Calculated properties

ZrSiO4 (C2) by r²SCAN (remark: doubtful) => orientationally averaged effective hole mass (harmonic average) 2.376 m₀
Ag2Li2NbO12Ta3 (R3), -1.6% (0001) biaxial strain by PBEsol => strain-induced change in total energy 4.600 meV atom⁻¹, direction-averaged in-plane stress σip (positive for tension) -3.793 GPa
In2SeTe, 2D form, in-plane εxx = εyy = +1% by PBEsol => electron affinity (EA) 3.83 eV
BaS (P63/mmc), uniaxial [1-100] strain of +2.4%, laterally clamped by PET-OMat-S (machine-learned potential) => lowest optical phonon frequency at Γ (imaginary shown as negative) 38.21 cm-1
GaAlO3 (R32), R32 order with 75% unlike pairs by PBEsol => mean atomic volume 9.1 Å3/atom
wurtzite GaN by r²SCAN => CBM effective mass 0.18 m₀; vs expt.: electron mass = 0.2 m_e (wurtzite, at band edge)
ZnIn2Se4 (Aem2) by SevenNet-0+D3(BJ) (machine-learned potential) => bulk elastic modulus 35 GPa
CdHgSeTe (Pmm2) by revTPSS => mean atomic volume 32.4 Å3/atom
rock salt ClLi (Fm-3m), uniaxial [001] strain of +0.8% by PBEsol (remark: without LO-TO splitting) => highest-frequency Γ mode without LO–TO splitting 214 cm-1; vs expt.: ClLi (Fm-3m): highest zone-centre phonon = 201 cm⁻¹ (film, far-infrared transmission)
HfZr (P-6m2), +2% (0001) biaxial strain by PET-MAD-S 1.6 (machine-learned potential) (remark: without LO-TO splitting) => highest-frequency Γ mode without LO–TO splitting 136 cm-1
O4TiZr (I41/amd), biaxially strained by +1.5% in the (100) plane, cell otherwise fixed by PBE => CBM effective mass 1.27 m₀
KLaO6Ta2 (P4/mmm), at the lattice parameters of KLaV2O6 by WC => average DOS within approximately ±0.2 eV of the Fermi level 0.244 states/eV per atom
BiInSe3, 2D form, in-plane εxx = εyy = +0.75% by PBEsol => theoretical smallest direct gap 1.449 eV
HfO8Zr3 (P1) by PBE => formation energy per atom -3.49 eV atom⁻¹
W2SeTe3 (C2/m) by MACE-MPA-0 (machine-learned potential) (remark: doubtful: it includes the strain energy of another functional's geometry) => energy difference ΔE with respect to the Imm2 arrangement having 36% dissimilar-atom pairs -3.330 meV atom⁻¹
Mn2Co4HgGe (R-3m) by LDA => average DOS within approximately ±0.2 eV of the Fermi level 0.665 states/eV per atom, spin polarization near the Fermi level 67.10 %, largest atomic spin magnetic moment 2.597 Bohr magnetons
H6LiNaSi (F-43m), uniaxial [111] strain of +1%, laterally clamped by PBE (remark: doubtful) => lowest optical phonon frequency at Γ (imaginary shown as negative) -58.13 cm-1
BeCdNCl (P3m1), at 5 GPa by PBE => mean atomic volume 16.4 Å3/atom
CoO4P2 (P42/mbc) by PBE+U => mean atomic volume 13.6 Å3/atom
BLiS2 (P3m1), uniaxial [0001] strain of +2%, laterally clamped by PBEsol => CBM effective mass 0.39 m₀
HgS2Zn (P-3m1) by PET-OMAD-S+D3(BJ) (machine-learned potential) => mean atomic volume 21.2 Å3/atom
omega-phase Ti, uniaxial [11-20] strain of +1% by PET-OMAD-S (machine-learned potential) (remark: without LO-TO splitting) => highest-frequency Γ mode without LO–TO splitting 205 cm-1
NaLaPI (P4/mmm) by PBE+D3 => Hill-averaged shear modulus GH 27.40 GPa, Hill Young's modulus EH 68.84 GPa, C11 99.78 GPa, C12 49.34 GPa, C13 11.12 GPa, C33 89.30 GPa
PtSb2 (P-3m1) by r²SCAN (remark: doubtful: it includes the strain energy of another functional's geometry) => formation energy per atom -0.34 eV atom⁻¹; vs expt.: PtSb2 (Pa-3): formation enthalpy = -159.6 kJ/mol (powder, high-temperature direct synthesis calorimetry)